K2Ti(O2)F4·H2O (P21/c): calculated and measured properties

Volume: calculated: DFT (r2SCAN) 13.03 Å³/atom | lab: 13.24 Å³/atom (diffraction)